DFT results

- PtTe5, slab model of the (100) surface, thickness of about 10 Å, with substitution of the outermost Te by S: HSE06 hybrid DFT (remark: doubtful) work function 5.91 eV
- 16H polytype of CdI2 (P63mc), isolated sheet, thickness of 2 layers: DFT-LDA electron affinity 4.08 eV
- cubic InAu (Pm-3m): OFR2 density of states within about 0.4 eV of the Fermi level 0.395 states/eV per atom, energy of mixing from Au and In in the Im-3m structure -131.0 meV/atom
- BaSr2RuSb2O6 (P3m1): BLYP (remark: doubtful: it includes the strain energy of another functional's geometry) energy of mixing from Ba3RuSb2O6 and Sr3RuSb2O6 in the P-3m1 structure 2.111 meV/atom
- FeCo5Ni6 (Immm): r2SCAN meta-GGA net magnetic moment 1.37 μB per atom
- Nb2TiSe6, substitutional P on the Se site (next to 1 Nb and 2 Ti) in a sheet, sublattice concentration 1/18: vdW-DF-C09 work function 5.15 eV
- Au3SbBi2, slab model of the (100) surface, ~14 Å thick ({11-20} of the parent hexagonal lattice), outermost Bi replaced by Pb: v2-sregTM density of states within about 0.2 eV of the Fermi level 0.437 states/eV per atom
- wurtzite BeO (P63mc), substitutional Si on the Be site, sublattice concentration 1/24: evGW0@r²SCAN (remark: doubtful) calculated widest gap near the Fermi level 5.779 eV [experimental value: undoped BeO (wurtzite, P63mc): band gap 10.5 eV (approximate value)]
- orthorhombic Ba2Pt3PdGa4 (C222), substitutional Sn on the Ga site (site 2 of 3), sublattice concentration 1/12: PET-OMAD-S (machine-learned potential) substitution energy 0.04 eV
- cubic W3Ag (Pm-3m), neutral Ag-on-W antisite defect, 32-site supercell, μ_W at the W-rich limit: r2SCAN meta-GGA formation energy -1.42 eV
- monoclinic La3In2Ga2 (010) (C2/m), 8.3 Å thick: HSE06 hybrid DFT work function 3.14 eV
- monoclinic TlCuTiTe3 (010) (P21/m), 3.9 Å thick: r2SCAN meta-GGA mean distance to the nearest neighbour 2.683 Å, distance between the film's outermost nuclei 3.210 Å, shortest distance between two atoms 2.454 Å
- Ti4TaRu3Al2 (P4mm), (110) surface, 6.4 Å film: PET-MAD-S 1.6 (machine-learned potential) surface energy 2.13 J/m²
- cubic CrMn2Ni (110) (Fm-3m), 6.0 Å thick: DFT (PBEsol) (remark: doubtful) density of states within about 0.2 eV of the Fermi level 0.738 states/eV per atom, spin polarisation near the Fermi level -12.45 %, largest spin moment on one atom 3.126 μB
- orthorhombic Ni4ZnO5 (001) (Immm), 7.3 Å thick: HSE06 hybrid DFT (remark: not the ground state; doubtful: it includes the strain energy of another functional's geometry) surface energy 1.97 J/m²
- tetragonal VMnAl2 (P4/mmm), neutral Mn-on-vanadium antisite defect, 32-atom simulation cell: r2SCAN meta-GGA (remark: doubtful) density of states within about 0.4 eV of the Fermi level 0.512 states/eV per atom, spin polarisation near the Fermi level -22.68 %, net spin moment of the cell 27.76 μB, largest spin moment on one atom 3.293 μB
- tetragonal Ca2MgAu (P4/mmm): HSE06 hybrid DFT density of states within about 0.4 eV of the Fermi level 0.598 states/eV per atom
- tetragonal V2Te (P4/nmm), substitutional I on the Te site, sublattice concentration 1/8: r2SCAN meta-GGA density of states within about 0.4 eV of the Fermi level 0.784 states/eV per atom
- CoPtSe4, neutral Se-on-Co antisite in a sheet, 36-atom cell: DFT (PBEsol) density of states within about 0.4 eV of the Fermi level 0.645 states/eV per atom
- orthorhombic CsPbI3 (110) (Cmcm), 9.0 Å thick: DFT-LDA ionization potential 5.89 eV [experimental value: CsPbI3 (orthorhombic perovskite, Pnma): ionisation energy 6.25 eV (film, UPS with fitted band onset)]
- tetragonal NbNi8 (100) (I4/mmm), 3.7 Å thick: optB86b-vdW+SOC work function 4.87 eV
- monoclinic Ga8Te3Se3S2 (Cm), neutral Ga vacancy (site 5 of 8), 32-atom simulation cell: rVV10 mean outward shift of the defect site's first shell of neighbours -0.264 Å, largest shift of a host atom 1.413 Å
- tetragonal ScNbGe (001) (I4/mmm), 14.8 Å thick: DFT (PBEsol) density of states within about 0.2 eV of the Fermi level 0.847 states/eV per atom
- tetragonal LaPdBi2 (100) (P4/nmm), 9.3 Å thick: HSE06 hybrid DFT density of states within about 0.2 eV of the Fermi level 0.477 states/eV per atom